Within AM05, aurous sulfide (Au2S) in Pn-3m (pressure: 3 GPa) is found to have an average volume per atom of 23 Å3/atom. Experimentally, Au2S (Pn-3m) at ambient pressure has a volume of 21.09 Å³/atom (diffraction).
Within GGA-PBEsol, LiFeS2 in C2/m is found to have an average volume per atom of 14 Å3/atom.
SnCdS2 in P4mm (at 1 GPa) was studied in LDA, where its average volume per atom equals 22 Å3/atom.
Sc2YAlO6 in R3 was studied in LAK, where its average volume per atom equals 11 Å3/atom.
Within SevenNet-l3i5 (machine-learned potential), zinc blende gallium(III) nitride in F-43m is found to have an average volume per atom of 12 Å3/atom. In the lab, GaN (P63mc) shows a volume of 11.52 Å³/atom (diffraction).
Within r²SCAN, B2 RuHf in Pm-3m is found to have an average volume per atom of 17 Å3/atom. Experiment gives it a volume of 16.90 Å³/atom (diffraction).
Within GGA-PBE, C15 HfV2 is found to have an average volume per atom of 16 Å3/atom. Experimentally, it has a volume of 16.54 Å³/atom (diffraction).
HgCdSTe in R3m was studied in Stillinger-Weber (force field), where its average volume per atom equals 29 Å3/atom.
CuPt-ordered InGaSb2 was studied in r²SCAN, where its average volume per atom equals 32 Å3/atom.
GaAl3As4 in Cm (Cm order with 42% unlike pairs) was studied in GFN1-xTB (tight binding), where its average volume per atom equals 22 Å3/atom.
MgSn2O5 in Cmcm was studied in GGA-PBEsol, where its average volume per atom equals 13 Å3/atom.
Within MACE-MPA-0 (machine-learned potential), CsLiNb2O6 in R3m is found to have an average volume per atom of 14 Å3/atom.
Mg2Cd2ZnHgTe6 in C2 (-0.5% (100) biaxial strain) was studied in LDA, where its average volume per atom equals 32 Å3/atom.
Mn2Ni3Au3 in P-4m2 was studied in GGA-PBEsol, where its average volume per atom equals 14 Å3/atom.
Within PET-OMat-S (machine-learned potential), Ni2GeSi in Pmm2 (ε_[100] = +2.4%, uniaxial) is found to have an average volume per atom of 12 Å3/atom.
Within PET-OMAD-S (machine-learned potential), ZrW2MoN4 in P2/m (-2% (001) biaxial strain) is found to have an average volume per atom of 10 Å3/atom.
Within optB88-vdW, AlB2N3 in Cmc21 (pressure: 12 GPa) is found to have an average volume per atom of 7 Å3/atom.
CuIn4AuSn4 in C2 (-0.75% (001) biaxial strain) was studied in GGA-PBEsol, where its average volume per atom equals 23 Å3/atom.
WSSe in P-6m2 (+4.5% biaxial strain in the (0001) plane) was studied in PET-OMat-S+D3(BJ) (machine-learned potential), where its average volume per atom equals 20 Å3/atom.
Within PET-MAD-S 1.6 (machine-learned potential), MgGePBi in R3m (pressure: 4 GPa) is found to have an average volume per atom of 24 Å3/atom.
Within r²SCAN, V2RuCoSi2 in Pmn21 is found to have an average volume per atom of 13 Å3/atom.
Sc3Ga2N5 in I4/mmm was studied in PET-MAD-S 1.6 (machine-learned potential), where its average volume per atom equals 11 Å3/atom.
InGa2Sb3 in C222 was studied in GGA-PBEsol, where its average volume per atom equals 31 Å3/atom.
PbSi3C2Ge2 in P3m1 was studied in rVV10, where its average volume per atom equals 17 Å3/atom.
Co3PtPdNi in Pmm2 was studied in PET-OMat-S (machine-learned potential), where its average volume per atom equals 13 Å3/atom.
InGaZnO4 in R3m (-1.5% uniaxial strain along [1-100]) was studied in GGA-PBE, where its average volume per atom equals 12 Å3/atom.
Within PET-OMAD-S+D3(BJ) (machine-learned potential), InGaS2 in P-3m1 (-0.75% (0001) biaxial strain) is found to have an average volume per atom of 22 Å3/atom.
Within rev-vdW-DF2, Sc2Ge2Te5 in P-3m1 is found to have an average volume per atom of 29 Å3/atom.
Within GGA-PBE, SiGe5N8 in Pm (ε_[010] = +1.6%, uniaxial) is found to have an average volume per atom of 12 Å3/atom.
Cd3ZnSe4 in P21 (+1.5% uniaxial strain along [001]) was studied in PET-OMAD-S+D3(BJ) (machine-learned potential), where its average volume per atom equals 26 Å3/atom.
Within PBE+D3(BJ), zinc blende ZnS (+3% (001) biaxial strain) is found to have an average volume per atom of 20 Å3/atom. In the lab, unstrained ZnS (F-43m) shows a volume of 19.78 Å³/atom (diffraction).
GeSiO4 in P-421m was studied in LDA, where its average volume per atom equals 8 Å3/atom.